When a two-dimensional structure of 1T-hafnium diselenide (P-3m1, no. 164) (3 layers thick) is calculated with r2SCAN, the calculated direct band gap is 1.712 eV. Experimentally, bulk HfSe2 (1T, P-3m1) has a smallest direct gap of 2.02 eV (reflectivity).
When In2Ga3PAs4 (R3m, no. 160) is calculated with PET-OMAD-S (machine-learned potential), the Hill shear modulus is 31.33 GPa, the E_Hill is 80.20 GPa, the elastic modulus C11 is 108.2 GPa, the elastic modulus C12 is 39.28 GPa, the elastic modulus C13 is 32.45 GPa and the elastic modulus C33 is 121.7 GPa.
We ran PBE+D3 on hexagonal lanthanum oxide (remark: doubtful: it includes the strain energy of another functional's geometry) and found that its formation energy from the elements is -3.4 eV/atom. When it is measured, the formation enthalpy is -3.72 eV/atom (298 K, thermochemical tables).
We ran HSE06@PBE on a two-dimensional structure of trigonal indium sulfide (P-3m1, no. 164) (1-layer-thick film) and found that its calculated band gap is 1.8 eV. When In2S3 (γ, P-3m1) is measured, the optical gap is 1.44 eV (300 K, Sb-doped, absorption).
We ran PBEsol on Zn8S7Se (P3m1) and found that its a-axis length is 3.812 Å and its c lattice constant is 24.94 Å.
We ran LDA on the (010) face of CoNiGeSi (Pmc21, no. 26) (d_slab = 11.6 Å) (remark: doubtful: it includes the strain energy of another functional's geometry) and found that its surface energy σ is 2.4 J m⁻².
When a neutral P vacancy in zinc-blende InP (F-43m) (32-atom cell) is calculated with PBE, the average nearest-neighbor outward relaxation at the defect site is -0.211 Å and the maximum change in position of a host atom is 0.211 Å.
We ran PBEsol on the (010) face of Cu2InAlO4 (C2/m, no. 12) (d_slab = 7.6 Å) and found that its electron affinity is 4.3 eV.
When a Si_P center in cristobalite-type boron phosphate (I-4, no. 82) (substituted fraction x = 1/5) is calculated with r2SCAN, the a-axis length is 4.381 Å, the c lattice constant is 6.759 Å, the doped-site bond distance d_avg, averaged over the 4 nearest neighbours is 1.613 Å and the ΔV_atom/V_atom is 2.704 %.
When a two-dimensional structure of 3R-MoSSe (4 layers thick) is calculated with PBE+D3(BJ), the cleavage energy is 0.7 J m⁻².
When the (110) face of fcc lanthanum trihydride (d_slab = 5.8 Å) is calculated with PBEsol, the surface energy σ is 1.0 J m⁻².
When In4PSb3 (Pmm2, no. 25) is calculated with r2SCAN, the a-axis length is 4.518 Å, the lattice constant b is 9.068 Å and the c lattice constant is 6.378 Å.
When the (110) surface of L10 FePt (P4/mmm) (7.6 Å film) is calculated with PBEsol, the net magnetic moment μ is 1.7 μ_B/atom.
We ran HSE06@PBE on the (100) face of SiGe (Pmma, no. 51) (film thickness: 5.9 Å, termination: H) and found that its calculated band gap is 2.2 eV. Experiment gives Si0.5Ge0.5 (alloy, amorphous) an optical gap of 1.45 eV (film, hydrogenated a-Si,Ge:H, about 50 at.% Ge, glow discharge, Tauc plot).
When the (101) surface of CuBi2 (I4/mcm) (8.8 Å film) is calculated with LDA (remark: doubtful), the electronic density of states near the Fermi level (within about 0.2 eV) is 0.514 states/eV per atom.
When the (0001) surface of hcp Ag (P63/mmc) (7.1 Å film) is calculated with LDA (remark: doubtful: the k-mesh, or the interpolation on it, may be too coarse), the WF is 4.9 eV. In experiments on Ag (Fm-3m), the work function is 4.52 eV.